Simulation summary

| Crystal | Space group | System | Theory | Theoretical energy band gap [eV] | expt. |
|---|---|---|---|---|---|
| ordered GaTe0.25Se0.5S0.25 | P3m1, #156 | P3m1-type order, 25% pairs of dissimilar atoms | PBE0@PBE | 1.87 | - |
| CrWS2Se2 | P3m1, #156 | (0001) plane strained biaxially by -3%, remaining dimensions unchanged | GW (G0W0@PBE) | 1.02 | - |
| β-tridymite silicon dioxide | - | - | HSE06@PBE | 7.13 | SiO2 (phase not stated): band gap 9.0 eV (indirect) |
| BiGa2N3 | P3m1 | - | DFT-PBEsol | 0.00 | - |
| Nb2LaAgO7 | I-4m2, #119 | - | r2SCAN+rVV10 | 1.22 | - |
| lead metastannate | Amm2, #38 | +0.75% isotropic strain within the (010) plane | DFT-PBE | 0.84 | unstrained PbSnO3 (Fd-3m): band gap 2.8 eV (powder, UV-vis diffuse reflectance) |
| YLaTe6 | - | two-dimensional crystal, in-plane ε_xx = ε_yy = +1.5% | DFT-PBEsol | 0.00 | - |
| TaSbSe5 | I4mm, #107 | - | RPBE | 0.00 | - |
| Mg2Hg3Se5 | Imm2 | - | PBEsol0 | 1.70 | - |
| yttrium(III) chloride | C2/m, #12 | - | r2SCAN+rVV10 | 5.06 | - |
| MgGeO2 | C2/m, #12 | at a pressure of 20 GPa | DFT (LDA) | 2.16 | - |
| LiNb2AgO6 | R32 | -1% uniaxial strain along [0001] | HSE06@PBE | 3.39 | - |